Calculations on the (001) surface of MnTh2N3 (Immm) with PBEsol yield an E_surf of 1.5 J/m2.

With LDA, we obtain for CuBi (P2₁/c) a formation energy from the elements of 0.0 eV/atom.

With r2SCAN, we obtain for Ta₂Mn₃Fe (Cmcm) a calculated band gap of 0.0 eV.

Calculations on Ni₂O(OH)₂ (R-3m) with derived from the RPA on the spins' coupling (on r2SCAN+U's orbitals) yield a ΔE_RPA = E(FM) − E(lowest antiparallel order) of 53 meV per magnetic atom.

With r2SCAN's bands and phonons, by Fröhlich's formula, we obtain for chalcopyrite silver aluminum telluride a Fröhlich coupling constant α of the more strongly coupled carrier (r2SCAN phonons) of 0.4.

Calculations on AcFeNiGe₂ (I-4m2) with r2SCAN yield a maximum local magnetic moment of 2.63 μB, a magnetisation μ_0M of 0.00 T, a modulus of the electron spin polarization P(E_F) of 0.00 % and an energy change from FM to the most stable non-FM ordering of -27 meV per magnetic atom.

With r2SCAN, we obtain for Li₂Cu₅AsCl (P4/nmm) a mean atomic volume of 14 Å^3/atom.

Calculations on Si(SO₄)₂ (R-3) with r2SCAN+rVV10 yield a theoretical density of 2.99 g/cc and a cohesive energy of the solid of 4.79 eV/atom.

With r2SCAN, we obtain for the (12-31) Fe₆SiP₂ surface (P-6) an E_surf of 1.5 J/m2.

With r2SCAN, we obtain for the (01-15) MgGaCl₃ surface (R-3c) an E_surf of 0.2 J/m2.

Calculations on Cu₂MoO₆ (C2) with r2SCAN yield a maximum local magnetic moment of 0.62 μB, a magnetisation μ_0M of 0.00 T and an energy change from FM to the most stable non-FM ordering of -5 meV per magnetic atom.

Calculations on ScZr₂SiP₂S₁₂Cl (P-1) with HSE06 yield a calculated band gap of 2.7 eV.

With r2SCAN+rVV10, we obtain for Au₂CmBr₅ (I4/m) a calculated E_g (direct) of 1.30 eV.

With r2SCAN+U, we obtain for Fe3GeO6 (Cm) a calculated E_g (direct) of 0.29 eV.

With r2SCAN, we obtain for K4Ba4Ti3SnRu4O24 (P-43m) a mean atomic volume of 12 Å^3/atom.

Calculations on AlB2-type magnesium diboride (P6/mmm) with r2SCAN yield a magnetization M of 0.0 μ_B/atom.

With r2SCAN, we obtain for the (100) V₆Fe₁₂Ga₅Ge surface (Pmmm) an E_surf of 2.1 J/m2.

With r2SCAN, we obtain for HfMo2O5 (C2/c) a theoretical density of 8.25 g/cc, a formation energy with respect to competing phases of 57 meV per atom, a cohesive energy of the solid of 6.53 eV/atom and an electronic density of states at the Fermi level N(E_F) of 0.05 per eV per atom.

With r2SCAN, we obtain for CoNi₂Cu₂ (R-3m) a formation energy from the elements of 0.0 eV/atom.

With r2SCAN+rVV10, we obtain for scandium(III) telluride (C2/m) (no spin) a theoretical density of 5.26 g/cc, a cohesive energy of the solid of 4.57 eV/atom and an electronic density of states at the Fermi level N(E_F) of 0.125 per eV per atom. In the lab, Sc2Te3 (hexagonal) shows a density of 5.29 g/cm³ (298 K). In the lab, Sc2Te3 (phase not stated) shows a cohesive energy of 4.38 eV per atom (heats of formation).

With PBEsol, we obtain for the (11-20) Co₇BeSi₃ surface (R3m) a work function of 5.1 eV.

Calculations on the (10-11) La₂Th₃ surface (R-3m) with r2SCAN+rVV10 yield a work function of 3.3 eV.

With r2SCAN+rVV10, we obtain for cubic cesium hexabromostannate a formation energy from the elements of -1.5 eV/atom.

With r2SCAN+rVV10, we obtain for Cu₂MgGeSe₄ (Pmn2₁) a calculated E_g (direct) of 0.60 eV.

Calculations on Ca₄AuSb₃ (P2₁/c) with r2SCAN yield a formation energy from the elements of -1.1 eV/atom.

With r2SCAN, we obtain for RuIrTaSe₆ (Pmn2₁) a magnetization M of 0.0 μ_B/atom.

Calculations on Sc₂BiTe (P6₃/mmc) with r2SCAN, quasi-harmonic to first order yield an α_V/3 at 300 K (r2SCAN) of 12.8 10⁻⁶/K, an average linear thermal expansion coefficient from 300 to 1000 K calculated with r2SCAN of 13.5 10⁻⁶/K, a thermodynamic Gruneisen parameter γ_th at T = 300 K from the r2SCAN meta-GGA of 1.61, a (∂P/∂T)_V at 300 K (r2SCAN) of 2.46 MPa/K, a linear thermal expansion coefficient along the a axis at 300 K (r2SCAN) of 12.3 10⁻⁶/K and a r2SCAN b-axis CTE at 300 K of 12.3 10⁻⁶/K.

Calculations on NaFeS2 (I-42d) with HSE06 yield a calculated E_g (direct) of 2.77 eV.

Calculations on Lu₂BeO₄ (Fddd) with r2SCAN yield a magnetization M of 0.0 μ_B/atom.

With r2SCAN, we obtain for BaNi2Pd3 (P6/mmm) a mean atomic volume of 18 Å^3/atom.

With r2SCAN, we obtain for lithium borohydride (Pnma) a bulk modulus B_0 of 15 GPa. Experimentally, it has a bulk modulus of 14.5 GPa.

With r2SCAN, we obtain for CuIrO₂ (Pmmm) a magnetization M of 0.0 μ_B/atom.